r2SCAN predicts that CrO2 (Pnma) has a ΔE_f of -2.11 eV atom⁻¹. When CrO2 (P42/mnm) is measured, the formation enthalpy is -598 kJ/mol (298 K). r2SCAN predicts that Sr3Cu2Si3 (Amm2) has a ΔE_f of -0.31 eV atom⁻¹. r2SCAN+rVV10 predicts that the scandium nitride Sc2N (Fd-3m) has a ΔE_f of -1.47 eV atom⁻¹. r2SCAN predicts that Heusler Co2FeGe (Fm-3m) has a ΔE_f of -0.21 eV atom⁻¹. As measured, it has a formation enthalpy of -46 kJ/mol, or -0.12 eV per atom (give or take 0.022, at 298 K, by direct synthesis calorimetry). r2SCAN+U+rVV10 gives the magnesium vanadium oxide Mg3V2O8 (Cmce) a ΔE_f of -2.76 eV atom⁻¹. r2SCAN gives LaIn3 intermetallic (Pm-3m) a ΔE_f of -0.59 eV atom⁻¹. When LaIn3 (Pm-3m) is measured, the formation enthalpy is -209 kJ/mol, or -0.542 eV/atom (AuCu3 type, 298 K, calorimetry). PBEsol predicts that MoCoB2 (Pnma) has a ΔE_f of -0.47 eV atom⁻¹. r2SCAN gives the terbium nickel germanide TbNi6Ge4 (R-3m) a ΔE_f of -0.34 eV atom⁻¹. HSE06+D3 gives the bismuth tin telluride Bi4SnTe7 (P-3m1) a ΔE_f of -0.27 eV atom⁻¹. In experiments on it, the formation enthalpy is -255.8 kJ/mol (298 K, EMF). r2SCAN gives the potassium palladium oxide K3Pd2O4 (Cmcm) a ΔE_f of -1.16 eV atom⁻¹. r2SCAN+U predicts that the zinc manganese titanium oxide ZnMnTi2O6 (R3) has a ΔE_f of -2.75 eV atom⁻¹. r2SCAN predicts that CaGeF6 (R-3) has a ΔE_f of -3.30 eV atom⁻¹.